C6H2Ag2N2O4 (P43): theory against experiment

Volume. Measurements give 11.03 Å³/atom (293 K, diffraction). Calculations give 10.43 Å³/atom with r²SCAN+rVV10.